Calculations on tetragonal LuNbO₄ (I4₁/amd) with PBEsol yield a cell volume per atom of 14 A^3/atom.
Calculations on orthorhombic Cd₂HgSSe₂ (Cmc2₁) with HSE06 yield a cell volume per atom of 28 A^3/atom.
With PET-MAD-S 1.6 (machine-learned potential), we obtain for SiC3N4 (Pm) a cell volume per atom of 7 A^3/atom.
Calculations on orthorhombic Ga₃NPAs (Imm2) with PET-OMAD-S+D3(BJ) (machine-learned potential) yield a cell volume per atom of 17 A^3/atom.
Calculations on monoclinic NbMo₂Al₁₂ (Cm) with r2SCAN yield a cell volume per atom of 16 A^3/atom.
With PET-OMat-S (machine-learned potential), we obtain for monoclinic HfTi₃N₄Se₂ (Cm) a cell volume per atom of 14 A^3/atom.
With r2SCAN, we obtain for tetragonal La₄SnSe₃ (I4/mmm) a cell volume per atom of 30 A^3/atom.
Calculations on tetragonal Ba₄CaZn (P4/mmm) with PET-OMat-S (machine-learned potential) yield a cell volume per atom of 50 A^3/atom.
Calculations on trigonal Cs₂SO₃ (P-3m1) with r2SCAN yield a cell volume per atom of 24 A^3/atom.
Calculations on trigonal Ba₂Ag₆In (P-3m1) with PBEsol yield a cell volume per atom of 24 A^3/atom.
With HSE06, we obtain for cubic La₃LuAl₄O₁₂ (Im-3m) a cell volume per atom of 11 A^3/atom.
Calculations on monoclinic CoRuCu₁₀ (Cm) with HSE06 yield a cell volume per atom of 12 A^3/atom.
With PBEsol, we obtain for tetragonal ScHfP₂ (I4₁/amd) a cell volume per atom of 18 A^3/atom.
With PET-OMat-S (machine-learned potential), we obtain for tetragonal Rh₃CoGa₄ (P4/mmm) a cell volume per atom of 14 A^3/atom.
Calculations on hexagonal YbAuIn (P-62m) with PET-OMat-S (machine-learned potential) yield a cell volume per atom of 22 A^3/atom. In the lab, it shows a volume of 23.02 Å³/atom (diffraction).
Calculations on orthorhombic La₂Ni₃Pd₄ (Fmmm) with PBEsol yield a cell volume per atom of 17 A^3/atom.
With PBEsol, we obtain for orthorhombic LiGdO₂ (Pnma) a cell volume per atom of 13 A^3/atom.
With PBEsol, we obtain for Fe2Co2Ge (R-3m) a cell volume per atom of 11 A^3/atom.
With PBEsol, we obtain for monoclinic CuAl₂Se₃I (Cm) a cell volume per atom of 25 A^3/atom.
With PBEsol, we obtain for rhombohedral Mo₂C (R-3m) a cell volume per atom of 12 A^3/atom.
Calculations on monoclinic Cs₂Pb₂STe₂ (C2/m) with HSE06 yield a cell volume per atom of 45 A^3/atom.
Calculations on tetragonal Ca₄Ru₄B₃C (I4mm) with PBEsol yield a cell volume per atom of 20 A^3/atom.
Calculations on CdHg2STe2 (Imm2) with Stillinger-Weber (force field) yield a cell volume per atom of 31 A^3/atom.
With MS2, we obtain for cubic IrAsSe (P2₁3) a cell volume per atom of 17 A^3/atom.
With HSE06, we obtain for tetragonal Cr₁₂GaSn₂ (I4/m) a cell volume per atom of 12 A^3/atom.
Calculations on trigonal NbW₂ (P-3m1) with r2SCAN yield a cell volume per atom of 16 A^3/atom.
Calculations on Cu3Sc2InO6 (C2/m) with HSE06 yield a cell volume per atom of 13 A^3/atom.
Calculations on WMo2Ge6 (Immm) with PBEsol yield a cell volume per atom of 15 A^3/atom.
With SevenNet-l3i5 (machine-learned potential), we obtain for tetragonal MgNbCo₂ (P4/mmm) a cell volume per atom of 15 A^3/atom.
Calculations on hexagonal La₂Pt₈NiPd (P-6m2) with r²SCAN-L yield a cell volume per atom of 19 A^3/atom.
Calculations on Ba2RhNi2 (R-3m) with SevenNet-0 (machine-learned potential) yield a cell volume per atom of 32 A^3/atom.
Calculations on orthorhombic KRbGeI₄ (Cmcm) with HSE06 yield a cell volume per atom of 45 A^3/atom.